DFT results

InGaSSe [R3m] was studied in PBE+D3(BJ) (remark: without LO-TO splitting), where its maximum zone-center phonon frequency (no LO-TO splitting) equals 307 cm⁻¹.

LiIn₂ [P3̄m1] was studied in PET-OMat-S (machine-learned potential), where its formation enthalpy equals -0.19 eV atom⁻¹.

Within PW91, the (110) surface plane of zinc blende GaP (film thickness 7.7 Å) is found to have a conduction band minimum below the vacuum level of 4.11 eV. Measurements on it find an electron affinity of 3.45 eV (single crystal, (110) face, cleaved surface, approximate preliminary value, photoemission).

Within MACE-MPA-0 (machine-learned potential), TaCo₃Al₂ [Pmma] is found to have a volume of 12.6 Å3/atom.

The (100) surface plane of ThPt₂Si₂ [P4/nmm] (film thickness 4.3 Å) was studied in DFT-PBEsol, where its electron work function equals 4.37 eV.

ordered In₀.₅Ga₀.₅P [Pmn2₁] was studied in DFT-PBEsol, where its volume equals 22.6 Å3/atom.

Within PBEsol+D3(BJ), the (001) surface of CsBaI3 [Pnma] (10.1 Å film) is found to have a theoretical minimum vertical band gap of 3.702 eV.

The (0001) surface plane of β-Ge₃N₄ [P6₃/m] (film thickness 4.6 Å) was studied in DFT-PBE, where its theoretical bandgap energy equals 0.39 eV.

Within DFT-PBE, the (001) surface plane of GaAl₂ [C2/m] (film thickness 9.4 Å) is found to have a surface energy of 0.65 J/m^2.

The (010) surface plane of BiSb [P2₁/m] (film thickness 6.7 Å) was studied in DFT-PBE, where its conduction band minimum below the vacuum level equals 4.30 eV.

Within DFT-PBEsol, the (100) surface of SiC [C2/m] (19.9 Å film) is found to have a conduction band minimum below the vacuum level of 3.78 eV. Experiment gives SiC (6H, P63mc) an electron affinity of 3.45 eV.

The (11-20) surface of PbCdTe2 [R-3m] (6.5 Å film) was studied in DFT (LDA), where its conduction band minimum below the vacuum level equals 4.75 eV.

Within DFT (LDA), the (11-20) surface of CaHfNP [R3m] (5.3 Å film) is found to have a theoretical minimum vertical band gap of 1.224 eV.

The (112̄0) surface plane of BaS [P6₃/mmc] (film thickness 10.9 Å) was studied in DFT-r2SCAN, where its mean nearest-neighbour (NN) spacing equals 3.093 Å, its slab thickness between the outermost nuclei equals 8.516 Å and its shortest interatomic distance equals 3.019 Å.

Within DFT-PBEsol, MgSn₂Br₆ [P3̄1m] is found to have a Debye temperature from elastic constants of 166.7 K.

Arsenic at the selenium position (As_{Se}) in a sheet of NbSe₂ (7.14% As-doped, at an in-plane biaxial strain of -0.75%) was studied in DFT-PBEsol, where its electron work function equals 5.61 eV.

Within DFT-PBEsol, the (112̄0) surface plane of Mo₂N [R3̄m] (film thickness 4.4 Å) is found to have an electronic DOS in a window of about ±0.2 eV centered on the Fermi energy of 0.770 states/eV per atom.

The (0001) surface of hexagonal Na3Bi [P63/mmc] (14.4 Å film) was studied in DFT (LDA), where its IP equals 3.01 eV.

Sulfur at the fluorine position (S_{F}) (site 2 of 4) in CsAs₄F₁₃ [I4̄] (1-in-26 replacement) was studied in DFT-r2SCAN, where its total spin magnetic moment of the cell equals 1 μB and its maximum site-projected spin moment equals 0.311 μB.

Within PET-OMat-S (machine-learned potential), Ge2BiSbSe5 [Cm] is found to have a volume of 27.9 Å3/atom.

A neutral Mg-on-Cd antisite in Mg2CdZnO4 [P4mm] (32-atom cell, from the pure elements) was studied in SevenNet-l3i5 (machine-learned potential), where its formation enthalpy equals -3.76 eV.

The (100) surface of CoNiCu [I4mm] (3.7 Å film) was studied in DFT-PBE, where its magnetization M equals 0.82 μ_B/atom.

Within MACE-MPA-0 (machine-learned potential), IrSn₂ [Fm3̄m] is found to have a volume of 21.8 Å3/atom. As measured, IrSn2 (Fm-3m) has a volume of 21.22 Å³/atom (diffraction).

Within DFT-PBE, the (110) surface of WMoGeSi3 [P4mm] (6.9 Å film) is found to have a surface energy of 2.03 J/m^2.

Within DFT-PBEsol, the (112̄0) surface plane of TlGaPAs [P3m1] (film thickness 8.2 Å) is found to have a conduction band minimum below the vacuum level of 4.12 eV.

Within DFT (LDA), a neutral nitrogen vacancy (V_{N}) (site 3 of 4) in YSc₂N₃ [P2/m] (relative to the pure elements, supercell of 24 atoms) (remark: doubtful: it includes the strain energy of another functional's geometry) is found to have a formation enthalpy of 3.99 eV.

Within PET-MAD-S 1.6 (machine-learned potential), HfTaTi2Ge4Si4 [C222] is found to have a bulk elastic modulus of 129 GPa.

Within DFT-HSE06, the (100) surface plane of SrZrO₃ [Pnma] (film thickness 8.8 Å) is found to have a theoretical minimum vertical band gap of 5.027 eV.

The (001) surface plane of FeB-type HfSi [Pnma] (film thickness 7.8 Å) was studied in DFT-PBEsol, where its mean nearest-neighbour (NN) spacing equals 2.539 Å, its slab thickness between the outermost nuclei equals 6.784 Å and its shortest interatomic distance equals 2.412 Å.

Within DFT-PBE, the (010) surface plane of Ti₃WCN [Imm2] (film thickness 4.3 Å) is found to have a mean nearest-neighbour (NN) spacing of 2.059 Å, a slab thickness between the outermost nuclei of 2.539 Å and a shortest interatomic distance of 2.020 Å.

The (10-10) surface of wurtzite ZnO [P63mc] (5.7 Å film) was studied in DFT-PBE, where its IP equals 5.81 eV. Measurements on it find an ionisation energy of 7.82 eV ((10-10) face).

Within DFT-r2SCAN, the (100) surface plane of Lu₂Pd₂Pb [P4/mbm] (film thickness 11.5 Å) is found to have a surface energy of 1.23 J/m^2.